At the DFT-LDA level, InGaAl2P4 (P3m1) shows a formation enthalpy of -0.43 eV per atom. At the PET-MAD-S 1.6+D3(BJ) (machine-learned potential) level, wurtzite InAs (P63mc) shows a formation enthalpy of -0.36 eV per atom. As measured, InAs (F-43m) has a formation enthalpy of -58.6 kJ/mol (298 K). According to SevenNet-l3i5 (machine-learned potential), MgPdZn (Imma) has a formation enthalpy of -0.55 eV per atom. At the DFT-LDA level, Mg2Zn4SSe5 (P3m1) shows a formation enthalpy of -0.82 eV per atom. According to DFT (PBE), Al4C2Si (R3m) has a formation enthalpy of 0.18 eV per atom. At the PBE+D3(BJ) level, ordered TiS1.25Se0.75 (P3m1) (ordered P3m1 structure with 25% unlike-atom pairs) shows a formation enthalpy of -1.17 eV per atom. According to DFT (PBE), Ba2LuSbO6 (Fm-3m) has a formation enthalpy of -2.65 eV per atom. At the DFT (PBEsol) level, TiWC (P3m1) shows a formation enthalpy of -0.52 eV per atom. At the DFT (r2SCAN) level, NbWO5 (Pmc2_1) (remark: doubtful: it includes the strain energy of another functional's geometry) shows a formation enthalpy of -2.43 eV per atom. At the RPBE level, In6PAs2Sb3 (Pm) (remark: doubtful: it includes the strain energy of another functional's geometry) shows a formation enthalpy of -0.15 eV per atom. According to r²SCAN+D3(BJ), MoSeS (P-3m1) has a formation enthalpy of -0.89 eV per atom. According to DFT (r2SCAN), CdZnSn2O6 (R3) has a formation enthalpy of -1.70 eV per atom. According to DFT-LDA, WTaS4 (P-6m2) (remark: doubtful: it includes the strain energy of another functional's geometry) has a formation enthalpy of -1.11 eV per atom. According to DFT (PBEsol), AlNb2Mo3Co7 (R3m) has a formation enthalpy of -0.15 eV per atom. At the DFT (PBE) level, Ho2Mn3Os (Ama2) shows a formation enthalpy of -0.11 eV per atom. At the DFT-LDA level, CuO (Cmce) (remark: doubtful: it includes the strain energy of another functional's geometry) shows a formation enthalpy of -0.61 eV per atom. As measured, CuO (C2/c) has a formation enthalpy of -156.1 kJ/mol (298 K). According to DFT (PBEsol), W3MoGeSi7 (Cm) has a formation enthalpy of -0.43 eV per atom. At the PBE+D4 level, ordered InSb0.5As0.5 (P1) shows a formation enthalpy of -0.11 eV per atom. At the DFT-LDA level, ZrTe2 (P-3m1) (remark: doubtful: it includes the strain energy of another functional's geometry) shows a formation enthalpy of -0.90 eV per atom. Measurements on it find a formation enthalpy of -294.1 kJ/mol (powder, 298.15 K, fluorine combustion calorimetry). According to DFT-LDA, AgCuNiSn (F-43m) has a formation enthalpy of 0.04 eV per atom. According to DFT (r2SCAN), PdMnTe2Se2 (P2/m) (remark: doubtful: it includes the strain energy of another functional's geometry) has a formation enthalpy of -0.37 eV per atom. According to SevenNet-l3i5 (machine-learned potential), SnPbSi4Ge6 (C222) has a formation enthalpy of 0.09 eV per atom. According to DFT (PBEsol), HgS (Cmcm) (remark: doubtful: it includes the strain energy of another functional's geometry) has a formation enthalpy of 0.00 eV per atom. Experiment gives HgS (phase not stated) a formation enthalpy of -58.2 kJ/mol (298 K). According to DFT (PBEsol), PbSn4Se5 (I4/mmm) has a formation enthalpy of -0.47 eV per atom.